Within hybrid DFT (HSE06), substitutional arsenic on the antimony site (AsSb) in Sr2SbSnP (P-1) (sublattice concentration 1/6) is found to have a lattice constant a of 4.414 Å, a lattice constant b of 7.077 Å, a lattice constant c of 11.09 Å, a mean distance from the doped site to its 2 nearest neighbours of 2.711 Å and a change in volume per atom of -1.280 %.
Experiment gives RuN2 (Pnnm) a = 4.073, b = 4.888, c = 2.707 Å (on the paper's own axes). marcasite-type RuN2 was studied in DFT (r2SCAN), where its lattice constant a equals 4.066 Å, its lattice constant b equals 4.887 Å and its lattice constant c equals 2.710 Å.
ZrNb3V8 (P3m1) was studied in DFT (r2SCAN), where its lattice constant a equals 5.121 Å and its lattice constant c equals 8.132 Å.
Within DFT (r2SCAN), substitutional sulfur on the phosphorus site (SP) in CuAl3P2Se2 (P-4m2) (sublattice concentration 1/8) is found to have a lattice constant a of 3.896 Å, a lattice constant c of 11.05 Å, a mean distance from the doped site to its 4 nearest neighbours of 2.434 Å and a change in volume per atom of -0.436 %.
Within hybrid DFT (HSE06), substitutional lanthanum on the yttrium site (LaY) (site 2 of 2) in Y2GeMoO8 (I-4) (x_La = 25%) is found to have a lattice constant a of 5.141 Å, a lattice constant c of 11.16 Å, a mean distance from the doped site to its 8 nearest neighbours of 2.471 Å and a change in volume per atom of 3.388 %.
Within DFT-PBEsol, a thin (11-20)-oriented layer of SrCuAs (thickness: approx. 8 Å, indexing: ordered cell) is found to have a lattice constant a of 4.350 Å, a lattice constant b of 7.215 Å, a mean distance to the nearest neighbour of 2.551 Å and a height between the outermost atoms of 6.269 Å.
Substitutional mercury on the silver site (HgAg) (3-fold site) in Ca2RuAg3O6 (C2/m) (sublattice concentration 1/9) was studied in DFT (r2SCAN) (remark: not the ground state), where its lattice constant a equals 5.748 Å, its lattice constant b equals 10.01 Å, its lattice constant c equals 6.537 Å, its mean distance from the doped site to its 2 nearest neighbours equals 2.030 Å and its change in volume per atom equals 0.314 %.
Within DFT-PBEsol, Ru substituting for Mn in Ba2CaMnO6 (Fm-3m) (1 in 4) is found to have a lattice constant a of 8.180 Å, a mean distance from the doped site to its 6 nearest neighbours of 1.865 Å and a change in volume per atom of 1.651 %.
Substitutional sodium on the aluminum site (NaAl) in NiAs-type AlP (sublattice concentration 1/24) was studied in DFT (r2SCAN), where its lattice constant a equals 3.609 Å, its lattice constant c equals 5.735 Å, its mean distance from the doped site to its 6 nearest neighbours equals 2.675 Å and its change in volume per atom equals 1.118 %.
AgCu2VSe4 (P-42m) was studied in DFT (r2SCAN), where its lattice constant a equals 5.612 Å and its lattice constant c equals 6.080 Å.
Within DFT (r2SCAN), Mg6GaSn (P4/mmm) is found to have a lattice constant a of 4.398 Å and a lattice constant c of 8.732 Å.
Substitutional manganese on the cobalt site (MnCo) (next to 6 Al and 6 Co) in TiCo2Al2 (R3m) (sublattice concentration 1/14) was studied in DFT-PBEsol, where its lattice constant a equals 2.738 Å, its lattice constant c equals 30.24 Å, its mean distance from the doped site to its 12 nearest neighbours equals 2.617 Å and its change in volume per atom equals 0.610 %.